| Compound | Space group | System | Method | Result | measured |
|---|---|---|---|---|---|
| BiSc3N4 | C2/m | - | PBE0 | theoretical band gap E$_g$ 2.10 eV | - |
| Zn$_2$Pd$_2$Sm | I4/mmm, tetragonal | - | r²SCAN | magnetization M 1.20 Bohr magnetons per atom | - |
| ordered Mg$_{0.25}$Cd$_{0.25}$Zn$_{0.5}$S | P3m1, trigonal | P3m1 chemical order, 30% hetero-pairs | HSE06@PBE | theoretical band gap E$_g$ 2.71 eV | - |
| As2AlB3N6 | P3m1 | - | r²SCAN+D4 | average DOS within approximately ±0.4 eV of the Fermi level 0.172 states/eV per atom | - |
| RuW | P4/mmm, tetragonal | - | GGA-PBE | average DOS within approximately ±0.2 eV of the Fermi level 0.977 states/eV per atom; average band velocity magnitude at E$_F$ 6.033 10⁵ m/s | - |
| ordered Sn$_{0.5}$Ge$_{0.5}$Te | Cm, monoclinic | - | r²SCAN | V/N 30.5 Å^3/atom | - |
| Zr$_2$BiKO$_6$ | I-42m, tetragonal | at 4.5 GPa | HSE06@PBE | theoretical lowest direct band-gap energy E$_{dir}$ 3.736 eV | - |
| NaMgF3 | Pnma | - | PBEsol+D3 | V/N 11.4 Å^3/atom | volume 11.20 Å³/atom (175 K, diffraction) |